formula & symmetry & system & experiment & functional & remark & result \\
\hline
Fe4Co7Pt3 & P4mm & - & - & HISS & - & mean density of states in a window of roughly ±0.4 eV centred on EF 0.266 states/eV per atom; degree of spin polarisation around EF -27.24 %; maximum atom-resolved spin moment 3.435 Bohr magnetons \\
Mo₃S₃Se₂Te & No. 156 & arsenic substitutional on tellurium, 1 in 4 & - & r2SCAN+D3(BJ) & - & computed E_LUMO − E_HOMO 0.000 eV \\
InAl₂As₃ & No. 36 & neutral aluminum monovacancy, 36-atom cell & - & r²SCAN & doubtful: the moment doesn't fit the electron count, so bands are partly filled on this k-mesh & computed maximum gap around the Fermi energy 1.311 eV; computed E_LUMO − E_HOMO 0.000 eV \\
KMnF3 & Pnma & O substituting for F (3-fold site), 8.33% O & - & r2SCAN+rVV10 & not the ground state & total spin moment per cell 19 Bohr magnetons; maximum atom-resolved spin moment 4.356 Bohr magnetons \\
(112̄0)-oriented InGa₄PSb₄ surface & No. 160 & 8.6 Å film & - & BLYP & - & computed Eg 0.75 eV \\
Ag₃Zn₆Ga₂BO₁₂ & No. 23 & - & - & r²SCAN & - & me* 0.22 m_0 \\
Cs2PdS2 & Cmc21 & (100) surface, 7.4 Å film & - & r²SCAN & - & CBM depth below vacuum 1.65 eV \\
MnAl2Ge & Cmcm & (001) surface, 11.8 Å film & - & PBEsol & - & work function Φ 3.70 eV \\
(010)-oriented TiMo₃ surface & No. 65 & 6.7 Å film & - & HSEsol & doubtful: it includes the strain energy of another functional's geometry & surface energy γ 3.21 J/m2 \\
V6WO12 & R-3 & neutral O vacancy (4-fold site), 38-atom cell & - & r2SCAN+D3(BJ)-ATM & - & mean density of states in a window of roughly ±0.4 eV centred on EF 0.309 states/eV per atom; degree of spin polarisation around EF 90.12 %; total spin moment per cell 24 Bohr magnetons; maximum atom-resolved spin moment 1.639 Bohr magnetons \\
Y2Ru3PtSi4 & P-4m2 & neutral Ru vacancy (site 1 of 3), 30-atom cell, from the pure elements & - & PBEsol & - & defect formation enthalpy ΔHf 2.34 eV \\
(001)-oriented HfTa₅W₆ surface & No. 71 & 13.7 Å film & - & r²SCAN & - & surface energy γ 3.08 J/m2 \\
V₅Cr₃ & - & thin film exposing the (110) face, about 8 Å thick & - & PBEsol & - & computed Eg 0.00 eV \\
ScGeO & - & thin film exposing the (100) face, about 7 Å thick (on the ordered crystal's own axes), with Bi for the outermost Sc & - & r²SCAN & - & mean density of states in a window of roughly ±0.2 eV centred on EF 0.207 states/eV per atom \\
FePt₂Ni & No. 123 & vanadium substitutional on nickel, 1 in 8 & - & SOGGA & doubtful: it includes the strain energy of another functional's geometry & substitution energy -1.05 eV \\
(100)-oriented TiTa surface & No. 65 & 9.3 Å film & - & HISS & - & mean density of states in a window of roughly ±0.2 eV centred on EF 1.100 states/eV per atom \\
(010)-oriented V₃Mo₂Ru surface & No. 65 & 12.8 Å film & - & HSE06 & - & mean density of states in a window of roughly ±0.2 eV centred on EF 0.532 states/eV per atom \\
La4Zn3Ga & R-3m & (11-20) surface, 10.4 Å film & - & PBEsol & - & work function Φ 2.87 eV \\
cadmium metastannate (CdSnO₃) & No. 11 & indium substitutional on tin, 1 in 6 & undoped CdSnO3 (Pnma): band gap = 3.0 eV (powder) & r2SCAN0 & doubtful & computed maximum gap around the Fermi energy 1.627 eV \\
(101̄0)-oriented LiTl₂TiCl₆ surface & No. 148 & 8.0 Å film & - & r²SCAN & doubtful: the smearing may have much effect on the result & maximum atom-resolved spin moment 0.908 Bohr magnetons \\
Mg9In2Al & P4/mmm & - & - & LDA & - & mean density of states in a window of roughly ±0.4 eV centred on EF 0.405 states/eV per atom \\
orthorhombic BeSiN2 & Pna21 & Se substituting for N (site 2 of 2), 1 in 32 & - & PBEsol & doubtful: the cell isn't fully relaxed & total spin moment per cell 1 Bohr magnetons; maximum atom-resolved spin moment 0.102 Bohr magnetons \\
EuPd₃ & No. 221 & - & - & HSEsol & - & total magnetic moment per atom 1.54 μB/atom \\
BiSb₅Se₃Te₆ & No. 156 & - & - & CAM-B3LYP & - & computed maximum gap around the Fermi energy 2.842 eV; computed E_LUMO − E_HOMO 2.842 eV \\